{"compound": "Mn2Ga2AlIn", "space_group": "Pmm2", "system": "Pmm2 order with 100% unlike pairs", "method": "PBEsol+DMFT", "largest lasting moment of a d shell in the paramagnet [μB]": 1.538, "largest instantaneous moment of a d shell [μB]": 2.412, "mass enhancement of the quasiparticles": 3.328}
{"compound": "MnPd₂ intermetallic", "space_group": "Cmcm, #63", "system": "on the lattice of MnFe2", "method": "PBEsol", "magnetic moment [μB per atom]": 0.45}
{"compound": "Mn2Ga2Se5", "space_group": "P-3m1", "method": "rVV10", "remark": "not the ground state", "lattice constant a [Å]": 3.915, "lattice constant c [Å]": 16.11, "density [g/cm³]": 5.001, "mean distance to the nearest neighbour [Å]": 2.530}
{"compound": "PtAgSn₆ intermetallic", "space_group": "R3̄, #148", "method": "vdW-DF3-opt2", "formation energy [eV per atom]": -0.10}
{"compound": "tetragonal strontium titanate", "system": "-3% biaxial strain in the (001) plane, other dimensions held", "method": "rigid-ion Morse (force field)", "remark": "doubtful", "energy relative to the unstrained cell [meV/atom]": 28.78, "mean in-plane stress, positive in tension [GPa]": -13.86}
{"compound": "ScBN₂", "space_group": "P3m1, #156", "method": "PBEsol", "remark": "doubtful", "electron effective mass [electron masses]": 0.94}
{"compound": "lithium orthovanadate", "space_group": "P2/c, #13", "system": "-3% uniaxial strain along [010], other dimensions held", "method": "HSE06", "calculated band gap [eV]": 3.78, "experimental value": "unstrained Li3VO4 (Pmn21): optical gap = 3.87 eV (single crystal, UV-visible transmission edge)"}
{"compound": "In₃PBi₂", "space_group": "P4/mmm, #123", "method": "r²SCAN+rVV10", "density of states within about 0.2 eV of the Fermi level [states/eV per atom]": 0.492}
{"compound": "Pd6Ni2AuSn3", "space_group": "C2/m", "method": "MACE-MPA-0 (machine-learned potential)", "bulk modulus [GPa]": 139}
{"compound": "La₃Zn₂In₄ intermetallic", "space_group": "C2/m, #12", "method": "SevenNet-0 (machine-learned potential)", "volume [Å³ per atom]": 27.2}
{"compound": "barium aluminum manganese oxide (BaAl₂Mn₂O₈)", "space_group": "P3̄, #147", "method": "r2SCAN", "formation energy [eV per atom]": -2.52}
{"compound": "Ru2Ir4CoCu", "space_group": "C222", "method": "LDA", "density of states within about 0.2 eV of the Fermi level [states/eV per atom]": 1.235, "largest spin moment on one atom [μB]": 0.000}
{"compound": "Y6CoBiSb", "space_group": "P-6", "system": "+1% biaxial strain in the (10-10) plane", "method": "PBEsol", "remark": "doubtful: the average over energy may be far from the value at the Fermi level itself, and can even change the other way", "density of states within about 0.2 eV of the Fermi level [states/eV per atom]": 1.298}
{"compound": "Ti2NbCu6Al3", "space_group": "P4/mmm", "system": "-0.5% biaxial strain in the (001) plane", "method": "PBEsol+DMFT", "largest lasting moment of a d shell in the paramagnet [μB]": 0.439, "largest instantaneous moment of a d shell [μB]": 1.758, "mass enhancement of the quasiparticles": 1.325}
{"compound": "vanadium chromium carbide (V₂Cr₂C₃)", "space_group": "C2/m, #12", "method": "MS2", "density of states within about 0.2 eV of the Fermi level [states/eV per atom]": 0.644}
{"compound": "C₅H₆N₂O₅", "space_group": "P1̄, #2", "system": "at 2 GPa", "method": "DD-RSH-CAM", "calculated band gap [eV]": 4.88}